When a (11-20)-oriented surface of rhombohedral ordered GaP0.4As0.6 (No. 160) (film thickness 7.9 Å) is calculated with DFT (PBEsol), the electron affinity (EA) is 4.13 eV.
When a (11-20)-oriented surface of rhombohedral ordered PbTe0.5S0.5 (No. 166) (film thickness 4.4 Å) is calculated with DFT (r2SCAN), the γ_surf is 0.20 J/m².
When a 2D slab of diarsenic triselenide is calculated with DFT (PBE), the mean distance to the closest neighbouring atom is 2.422 Å, the distance between the outermost atomic planes is 2.893 Å, the length of lattice vector b is 12.06 Å and the mean separation ⟨d⟩ between selenium and its 2 closest neighbors is 2.444 Å.
We ran r²SCAN+rVV10 on a sheet of Ti2CTe2 (I4/mmm) (3 layers) and found that its work function Φ is 4.64 eV.
We ran DFT (PBE) on N replacing O (next to 1 Ga and 3 In) in monoclinic InGaO3 (No. 8) (8.33% N substitution) and found that its cell length a is 13.04 Å, its length of lattice vector b is 3.288 Å, its cell parameter along the c axis is 6.215 Å, its average of the 4 shortest interatomic distances from the doping site is 2.138 Å and its ΔV_atom/V_atom is 1.962 %.
We ran DFT (PBEsol) on trigonal BAlAs2 (No. 156) and found that its cell length a is 3.660 Å and its cell parameter along the c axis is 6.246 Å.
We ran vdW-DF on N replacing O (next to 1 Ir and 2 Ti) in orthorhombic TiIrO4 (No. 65) (1 in every 16 substituted) and found that its density of states N(E) averaged over approximately EF ± 0.4 eV is 0.397 states/eV per atom.
When a (0001)-oriented surface of rhombohedral yttrium sesquioxide (No. 167) (film thickness 10.0 Å) is calculated with DFT-LDA, the calculated lowest direct band-gap energy E_dir is 2.621 eV. When bulk Y2O3 (Ia-3) is measured, the optical gap is 5.61 eV (polycrystal, Tauc analysis of the UV absorption edge).
When a neutral Al vacancy (next to 4 As) in Al5PAs3Sb (R3m) (40-atom cell) is calculated with DFT-LDA (remark: doubtful: the moment doesn't fit the electron count, so bands are partly filled on this k-mesh), the total spin magnetic moment of the cell is 0.731 μ_B and the maximum local spin moment is 0.151 μ_B.
We ran r²SCAN+D3(BJ)-ATM on monoclinic Mg3Zn3GaAl3O12 (No. 8) (remark: doubtful: it includes the strain energy of another functional's geometry) and found that its E_f is -2.53 eV atom⁻¹.
When a 2D slab of FeOCl-type titanium nitride bromide (1L) is calculated with vdW-DF-C09, the electron affinity (EA) is 5.52 eV.
We ran DFT-LDA on a (11-20)-oriented surface of trigonal ordered In0.5Ga0.5Sb (No. 156) (film thickness 6.7 Å) and found that its γ_surf is 0.53 J/m².
When a (110)-oriented surface of orthorhombic SnSeS (No. 74) (film thickness 8.0 Å) is calculated with HSE06@PBE, the electron affinity (EA) is 4.87 eV.
When Ag substituting for Hg (next to 4 Br) in HgBrI (P-4m2) (1 in 8) is calculated with PBE+D3(BJ), the cell length a is 4.288 Å, the cell parameter along the c axis is 11.67 Å, the average of the 4 shortest interatomic distances from the doping site is 2.654 Å and the ΔV_atom/V_atom is -2.324 %.
We ran PET-OMAD-S (machine-learned potential) on the (10-10) surface of PdAu (R-3m) (5.7 Å film) and found that its γ_surf is 1.51 J/m².
We ran DFT (PBEsol) on a (10-10)-oriented surface of trigonal Zr2VN3 (No. 164) (film thickness 8.1 Å) (remark: doubtful) and found that its mean distance to the closest neighbouring atom is 2.054 Å, its slab thickness d between the centres of the outermost atoms is 6.983 Å and its min. internuclear distance is 1.853 Å.
We ran DFT (PBE) on a (001)-oriented surface of monoclinic Cr3S4 (No. 12) (film thickness 10.4 Å) (remark: not the ground state) and found that its net magnetic moment μ is 1.15 μB per atom.
When a neutral N monovacancy (site 6 of 6) in monoclinic Ga2AlN3 (No. 8) (36-atom simulation cell) is calculated with DFT (r2SCAN), the calculated max. energy gap near EF is 2.337 eV and the calculated E_LUMO − E_HOMO is 0.321 eV. When Ga2AlN3 (alloy, P63mc) is measured, the band gap is 4.09 eV (film, photoluminescence peak).
When monoclinic ordered PtS0.25Se1.75 (No. 6) is calculated with r²SCAN+rVV10, the calculated VBM–CBM gap is 0.00 eV.
When Cd replacing Ga (site 1 of 3) in monoclinic Ga3Sn (No. 8) (1 in every 24 substituted) is calculated with revPBE, the density of states N(E) averaged over approximately EF ± 0.4 eV is 0.288 states/eV per atom.
When the (010) surface of CdCoF4 (Cmmm) (6.9 Å film) is calculated with DFT (PBEsol), the ionization potential (IP) is 5.51 eV.
When Co replacing Si in orthorhombic ordered Si0.5Ge0.5 (No. 51) (-1.2% biaxial strain in the (100) plane (cubic {110}), 1 in 16 substituted) is calculated with DFT (PBEsol) (remark: doubtful), the total spin magnetic moment of the cell is 0.409 μ_B and the maximum local spin moment is 0.152 μ_B.
When a (010)-oriented surface of orthorhombic Al2GaAs3 (No. 44) (film thickness 18.3 Å) is calculated with RPBE, the ionization potential (IP) is 4.95 eV.
When ferroelectric lithium metaniobate (No. 161) is calculated with DFT (PBE), the cell length a is 5.190 Å and the cell parameter along the c axis is 14.02 Å. In experiments on LiNbO3 (R3c), a = 5.147, c = 13.856 Å (trigonal R3c, 298 K).
When Sn replacing Ga (site 1 of 3) in trigonal GaBN2 (No. 156) (1 in every 12 substituted) is calculated with DFT (PBEsol), the substitutional energy is 4.49 eV.
We ran DFT (PBEsol) on orthorhombic Si5Ge2CSn2 (No. 44) and found that its calculated VBM–CBM gap is 0.00 eV.
We ran DFT (PBEsol) on Sr4Te3S (Pm-3m) and found that its aggregate compressional wave velocity VP is 3.874 km s⁻¹, its transverse wave speed cT in a polycrystalline solid is 2.259 km s⁻¹ and its Debye characteristic temperature from elastic data is 230.5 K.
When trigonal ordered Cd0.5Zn0.5S (No. 156) is calculated with rev-vdW-DF2, the calculated lowest direct band-gap energy E_dir is 1.144 eV.
When monoclinic Na8Tl2Cl3F5Br2 (No. 6) is calculated with HSE06@PBE, the calculated VBM–CBM gap is 2.53 eV.
We ran PET-MAD-S 1.6 (machine-learned potential) on monoclinic TaMo2S5Se (No. 8) (remark: doubtful: it includes the strain energy of another functional's geometry) and found that its E_f is -1.03 eV atom⁻¹.
We ran PBE+D3 on P replacing C (site 2 of 5) in orthorhombic CsBC7 (No. 38) (14.3% P substitution) and found that its calculated E_LUMO − E_HOMO is 0.000 eV.
We ran DFT (PBE) on Cu3Au-type Pt3Zn and found that its calculated VBM–CBM gap is 0.00 eV.